DFT results

| crystal | space group | theory | result | experimental value |
|---|---|---|---|---|
| (100)-oriented CuP2O6 surface | C2/c, #15 | DFT (r2SCAN) | specific surface energy 0.7 J m-2 | - |
| Zr4AlC3 | P63/mmc | DFT (r2SCAN) | mean imaginary relative permittivity ε″ due to interband transitions in the 800–2500 nm range 24.1; mean absorption cross section per unit volume of a small sphere in water at wavelengths from 700 to 1350 nm 5.9 μm² per μm³; mean absorption cross section per unit volume of a small sphere in water at wavelengths from 400 to 700 nm 14.3 μm² per μm³ | - |
| V4SrO10 | P-1, #2 | r2SCAN+U | computed minimum direct energy gap 1.24 eV; computed band gap in the presence of spin-orbit coupling 1.21 eV | - |
| Nb3TaLi4O12 | R3, #146 | hybrid DFT (HSE06) | computed bandgap energy 5.1 eV | LiNb0.75Ta0.25O3 (alloy, R3c): band gap 4.1 eV (diffuse reflectance) |